## (10-10)-oriented hexagonal CoCu surface [P63/mmc], 4.3 Å slab
RPBE results
work function: 3.71 eV

## (110)-oriented tetragonal TaVC2 surface [P4/mmm], 10.9 Å slab
rVV10 results
work function: 4.10 eV

## (010)-oriented orthorhombic TiVWN3 surface [Amm2], 4.3 Å slab
GGA-PBE results
work function: 4.08 eV

## ScAg, thin (110)-oriented layer, ≈10 Å thick, Sc → Zn substitution at the outermost Sc sites
r2SCAN+rVV10 results
work function: 4.14 eV

## (001)-oriented orthorhombic GaAl2As3 surface [Immm], 5.6 Å slab
DFT-LDA results
work function: 4.65 eV

## Ta [Im-3m], (110) surface, 9.3 Å film
DFT-LDA results
work function: 5.03 eV
experiment: work function = 4.8 eV (bcc, single crystal, (110) face, thermionic emission)

## CoNiGeSi [P21], (001) surface, 13.6 Å film
GGA-PBEsol results
work function: 4.81 eV

## (100)-oriented monoclinic AgCu2Sn surface [P21/m], 10.0 Å slab
PBE+D3(BJ) results
work function: 4.29 eV

## graphite (C) [P63/mmc], nanosheet, N = 4 layers
r2SCAN+rVV10 results
remark: doubtful
work function: 4.36 eV
experiment: C (graphene monolayer, P63/mmc): work function = 4.63 eV (monolayer, ultraviolet photoelectron spectroscopy)

## (11-20)-oriented hexagonal MoRu surface [P-6m2], 8.3 Å slab
GGA-PBE results
work function: 4.16 eV

## NiSi, (100) film, about 8 Å thick
GGA-PBEsol results
work function: 4.86 eV

## (001)-oriented monoclinic NiP2 surface, 14.5 Å slab
GGA-PBE results
work function: 5.00 eV

## LaSn2 [Cmmm], (100) surface, 9.1 Å film
GGA-PBEsol results
remark: doubtful
work function: 3.54 eV

## RuNiGeSi [P21], (100) surface, 9.4 Å film
vdW-DF results
work function: 4.19 eV

## WGeSi, thin (100)-oriented layer, ≈8 Å thick, Ge → V substitution at the outermost Ge sites
GGA-PBE results
work function: 4.46 eV

## (110)-oriented rock-salt ScS surface, 7.3 Å slab
GGA-PBEsol results
work function: 3.21 eV